Pb3O4 (Pbam), +1.5% equibiaxial strain in (100) by hybrid DFT (HSE06) -> calculated E_gap 1.83 eV [measured: unstrained Pb3O4 (red lead, P42/mbc): band gap = 2.14 eV]
monoclinic SrC2 by hybrid DFT (HSE06) -> a-axis length 7.055 Å, length of lattice vector b 4.463 Å, lattice constant c 7.712 Å, crystallographic density D_x 3.199 g/cm³, mean nearest-neighbour distance 1.751 Å, β angle of the conventional unit cell 107.3 deg [measured: a = 7.045, b = 4.468, c = 7.684 Å (powder X-ray diffraction, on the paper's own axes); SrC2 (tetragonal, I4/mmm): density = 3.2 g/cm³]